{"compound": "FeCo3", "space_group": "R-3m", "method": "HISS", "magnetic moment [μB/atom]": 2.1}
{"compound": "(0 1 0)-oriented CdMgS2 surface", "space_group": "Cm", "system": "6.1 Å thin film", "method": "PBEsol", "electron affinity χ [eV]": 3.7}
{"compound": "InZnAu14", "space_group": "P4/mmm", "system": "neutral indium self-interstitial (In(i)), 32-atom host supercell", "method": "PBEsol", "average DOS within approximately ±0.4 eV of the Fermi level [states/eV per atom]": 0.292}
{"compound": "theta-Al2O3", "system": "aluminum-site germanium (Ge(Al)) (4-fold site), 1 of 24 replaced", "method": "MS1", "net spin magnetic moment per cell [μ_B]": 1, "highest spin moment of any atom [μ_B]": 0.313}
{"compound": "Cs2SiH6", "space_group": "P-3m1", "method": "PBEsol", "calculated band-gap energy [eV]": 2.1}
{"compound": "InAl3Mo2Sc", "space_group": "Fmm2", "method": "MACE-MPA-0 (machine-learned potential)", "formation energy per atom [eV/atom]": -0.2}
{"compound": "C1b SnPtMn", "expt.": "volume 20.47 Å³/atom (diffraction)", "method": "r2SCAN", "volume per atom [Å³/atom]": 20}
{"compound": "(1 1 0)-oriented RbPS3 surface", "space_group": "Immm", "system": "16.1 Å thin film", "method": "r²SCAN+D3(BJ)", "surface energy γ [J/m²]": 0.2}
{"compound": "(1 0 0)-oriented Ruddlesden–Popper TiLaNaO4 surface", "system": "3.7 Å thin film", "method": "AM05", "ionization potential [eV]": 5.5}
{"compound": "(1 0 1)-oriented W3V2Ta surface", "space_group": "P4/mmm", "system": "11.8 Å thin film", "method": "HSE06", "remark": "doubtful: it includes the strain energy of another functional's geometry", "surface energy γ [J/m²]": 3.3}
{"compound": "Ti3Cr5", "space_group": "Im-3m", "method": "LDA", "remark": "doubtful: it includes the strain energy of another functional's geometry", "formation energy per atom [eV/atom]": 0.1}
{"compound": "CsRbLi2Br4", "space_group": "Imm2", "method": "LDA", "formation energy per atom [eV/atom]": -1.9}